Computed values

Calculations on Ta2Nb3C5 [Immm] (-1.5% uniaxial strain along [100]) with PET-OMAD-S (machine-learned potential) yield a V/N of 10.9 Å^3/atom. Calculations on cadmium chloride [R-3m, No. 166] with GW (G0W0 from PBE) yield a calculated band gap of 5.33 eV. Measurements on it find a band gap of 6.4 eV (single crystal, near-normal-incidence reflectance). With DFT-PBEsol, we obtain for Cl6Rb2WZr [P-3m1, No. 164] a lowest zone-centre optic mode frequency (negative when imaginary) of -116.1 cm^-1. Calculations on AgCu5I6 [Pm, No. 6] (+0.75% uniaxial strain along [010]) with HSE06+D3(BJ) yield a calculated direct band gap of 2.494 eV. With r2SCAN+D3(BJ), we obtain for beta-gallium nitride (+0.75% uniaxial strain along [111]) a V/N of 11.7 Å^3/atom. Measurements on unstrained GaN (P63mc) find a volume of 11.52 Å³/atom (diffraction). Calculations on epsilon-dititanium nitride [P42/mnm, No. 136] with DFT-PBE yield an electronic DOS in a window of about ±0.2 eV centered on the Fermi energy of 0.476 states/eV per atom. With PW91, we obtain for Cd5Pd5Sr2 [P-6m2, No. 187] a formation energy from the elements of -0.50 eV/atom. Calculations on NbTe4W [P-6m2, No. 187] with r2SCAN+rVV10 yield a V/N of 26.5 Å^3/atom. With DFT (r2SCAN), we obtain for GaInS3 [R32, No. 155] an electron band mass of 0.10 mₑ. Calculations on YSc5In2N8 [R3m] (+4.5% uniaxial strain along [11-20]) with DFT (r2SCAN) yield a calculated band gap of 0.96 eV. Calculations on Hg2SeTe [P3m1, No. 156] with DFT-PBE (remark: doubtful) yield an elastic stiffness constant C44 of 10.61 GPa, a Poisson's ratio from the Hill-averaged bulk and shear moduli of 0.358, a longitudinal wave velocity of the polycrystalline aggregate of 2.659 km s⁻¹, a speed of sound (shear waves, polycrystal) of 1.250 km s⁻¹ and a Debye temperature from elastic constants of 129.5 K. Calculations on MoS6TaV2 [R3, No. 146] with DFT-PBE (remark: doubtful) yield a magnetic moment per atom of 0.28 μ_B/atom. With DFT-PBEsol, we obtain for HgZnS2 [P3m1] a V/N of 22.2 Å^3/atom. With optB88-vdW, we obtain for SbScSeTe2 [R3m, No. 160] a formation energy from the elements of -0.85 eV/atom. With DFT-PBE, we obtain for C2Si3Sn [I-4m2, No. 119] an electronic DOS in a window of about ±0.2 eV centered on the Fermi energy of 0.261 states/eV per atom. With PET-OMat-S (machine-learned potential), we obtain for Ge2PdPt3Si2 [Pm, No. 6] (remark: without LO-TO splitting) a maximum zone-center phonon frequency (no LO-TO splitting) of 370 cm^-1. Calculations on InPb3 [Fm-3m] with PET-OMat-S (machine-learned potential) yield a formation energy from the elements of 0.01 eV/atom. Calculations on SnSiO4 [Cmmm] with hybrid DFT (HSE06) yield a calculated direct band gap of 3.630 eV. Calculations on rock-salt silver chloride [Fm-3m, No. 225] (+2.4% biaxial strain in the (111) plane, other dimensions held) with DFT-PBEsol yield an E_strain of 7.554 meV per atom and an average of the two in-plane principal stresses (tension taken as positive) of 2.502 GPa. Calculations on B8CrMn [C2/m, No. 12] (+2.4% uniaxial strain along [100]) with DFT-PBE yield a cell length a of 7.349 angstrom, a b-axis length of 2.888 angstrom, a c lattice constant of 7.121 angstrom, a density ρ of 4.294 g/cm^3, an average nearest-neighbour interatomic distance of 1.800 angstrom and a shortest B–neighbor distance in the first coordination shell of 1.729 angstrom. With DFT (r2SCAN), we obtain for Al5As3PSb [Cm, No. 8] (remark: doubtful) an electron band mass of 0.33 mₑ. With DFT-PBEsol, we obtain for millerite (NiS) [R3m] (remark: doubtful: it includes the strain energy of another functional's geometry) a formation energy from the elements of -0.46 eV/atom. When it is measured, the formation enthalpy is -0.425 eV/atom (millerite, 298.15 K). Calculations on CoO2Pt delafossite (+1.5% biaxial strain in the (11-20) plane, other dimensions held) with revPBE yield an electronic DOS in a window of about ±0.2 eV centered on the Fermi energy of 0.201 states/eV per atom and an avg. Fermi velocity vF of 5.493 10⁵ m/s. With DFT-PBEsol, we obtain for rubidium hexafluoroantimonate [R-3, No. 148] (on the lattice of RbAsF6) a lowest zone-centre optic mode frequency (negative when imaginary) of 72.44 cm^-1, an average high-frequency dielectric constant of 2.136, a polarization-averaged long-wavelength refractive index of 1.462 and a linear birefringence (e-ray index minus o-ray index) of 0.016.